Simulation summary

With rMS-RPBEl, we obtain for AgFeO6Ta [P312] (lattice fixed to that of TaRuAgO6) a magnetic moment per atom of 0.27 μ_B/atom. With vdW-DF3-opt2, we obtain for Fe3HfSb2Ti [R3m] a volume per atom of 15.3 Å³/atom. Calculations on hexagonal TeZn [P6_3mc] with r²SCAN yield an average electron effective mass of 0.11 m_0. When TeZn (F-43m) is measured, the electron mass is 0.124 m_e (conduction band edge). Calculations on Sc6CoNi [Cmmm] with BEEF-vdW (remark: doubtful) yield a magnetic moment per atom of 0.02 μ_B/atom. With GGA-PBEsol, we obtain for Mn3Ni7PdPt [Pmmm] (P = 1.5 GPa) a magnetic moment per atom of 1.19 μ_B/atom. Calculations on RuC4O4 [Ibam] with CAM-B3LYP yield a theoretical Eg (direct) of 5.818 eV. With mBJ, we obtain for C10H22MnN4O16P4 [P-1] a theoretical band gap of 3.32 eV. With MACE-MPA-0 (machine-learned potential), we obtain for Al3CoRu2 [P4/mmm] a bulk modulus of 188 GPa. Calculations on CsF6LaPb [P321] (P3 atomic arrangement with 40% mixed pairs) with r²SCAN (remark: doubtful) yield a hole effective mass (harmonic mean over directions) of 4.130 m_0. Calculations on CrGa2O8Te [Cmmm] ((001) biaxial strain, ε = -2.4%) with LAK yield a largest local magnetic moment (spin contribution) of 2.151 Bohr magnetons. Calculations on Cu3Pt [Pmm2] with AM05 yield a ΔHf of -0.07 eV atom⁻¹. In the lab, Cu3Pt (Pm-3m) shows a formation enthalpy of -43.19 kJ/mol (powder, direct synthesis calorimetry). With r²SCAN, we obtain for Hf2CSe [P63/mmc] (+2.4% biaxial strain in the (0001) plane) a D(E) averaged from about 0.2 eV below to about 0.2 eV above EF of 0.173 states/eV per atom, an elastic strain energy of 19.05 meV atom⁻¹ and an average of the two in-plane principal stresses (tension taken as positive) of 7.844 GPa. With HSE06, we obtain for C3Mo2Zr2 [R-3m] (remark: doubtful: it includes the strain energy of another functional's geometry) a ΔHf of -0.27 eV atom⁻¹. With HSE06, we obtain for Mg2O3V [Immm] (+2% [010] uniaxial strain, lateral dimensions fixed) a theoretical band gap of 3.14 eV. Calculations on FeCoAs [P-62m] with SevenNet-0 (machine-learned potential) yield a bulk modulus of 96 GPa. With r²SCAN, we obtain for Al2CoCu3Hf2 [P3m1] (-1.6% strain applied along the [11-20] axis) a theoretical band gap of 0.00 eV. Calculations on Cu2Ni [Cmmm] with GGA-PBEsol yield a volume per atom of 11.0 Å³/atom. Calculations on Co4Ga3Al [R-3m] (at 4.5 GPa) with HSE06 yield a volume per atom of 11.1 Å³/atom. With LDA, we obtain for HfSnTe6Zr [P3m1] a D(E) averaged from about 0.2 eV below to about 0.2 eV above EF of 0.361 states/eV per atom. With AM05, we obtain for Ag8AuLa10Zn [I4/mmm] a D(E) averaged from about 0.4 eV below to about 0.4 eV above EF of 1.108 states/eV per atom. With r²SCAN+D3(BJ), we obtain for Pt2S2Se4Sn [P3m1] (-1.2% strain applied along the [1-100] axis) an elastic strain energy of 1.190 meV atom⁻¹ and a uniaxial stress (+ tensile, − compressive) of -1.481 GPa. Calculations on Co2MnPt9 [P4/mmm] with LDA yield a theoretical band gap of 0.00 eV. Calculations on AgAuCoNiSn4 [Cm] with HISS yield a D(E) averaged from about 0.2 eV below to about 0.2 eV above EF of 0.339 states/eV per atom. Calculations on GeS6Sn2 [R-3] with r²SCAN+rVV10 (remark: doubtful) yield a hole effective mass (harmonic mean over directions) of 1.462 m_0. With HSE06, we obtain for InSr6Zn [Cmmm] (remark: doubtful: it includes the strain energy of another functional's geometry) a ΔHf of -0.16 eV atom⁻¹. Calculations on Hf2Sn2Te10Zr [P-3m1] with HSE06+D3(BJ) (remark: doubtful: it includes the strain energy of another functional's geometry) yield a ΔHf of -0.63 eV atom⁻¹. Calculations on Al3N2P [Cmc21] with HSE12s yield a theoretical Eg (direct) of 3.529 eV. With SevenNet-0 (machine-learned potential), we obtain for BaGeO3 [R-3m] (lattice fixed to that of BaSiO3) a C44 of 65.51 GPa, a polycrystalline Poisson's ratio ν (Hill average) of 0.314, a longitudinal wave speed cL in a polycrystal of 6.314 km/s, a shear sound speed (polycrystalline) of 3.287 km/s and a θD from elastic constants of 474.9 K. Calculations on AsMg2Sb3 [Cmc2_1] with SevenNet-l3i5 (machine-learned potential) (remark: without LO-TO splitting) yield a top zone-centre optical mode of 232 cm^-1. With GGA-PBEsol, we obtain for HMgRaSb [P3m1] (lattice fixed to that of RaMgAsH) a hole effective mass (harmonic mean over directions) of 0.572 m_0, a Voigt–Reuss–Hill shear modulus of 30.52 GPa, a Hill-averaged Young's modulus of 78.15 GPa, a C11 of 127.8 GPa and a C12 of 55.06 GPa. With GGA-PBEsol, we obtain for Sr4Zr3O10 [I4/mmm] (+2% uniaxial strain along [110], other dimensions held) an elastic strain energy of 4.078 meV atom⁻¹ and a uniaxial stress (+ tensile, − compressive) of 4.733 GPa. Calculations on Cs2NaLaF6 [I4/m] (on the lattice of Rb2NaLaF6) with DD-PBE0 yield a theoretical band gap of 11.66 eV.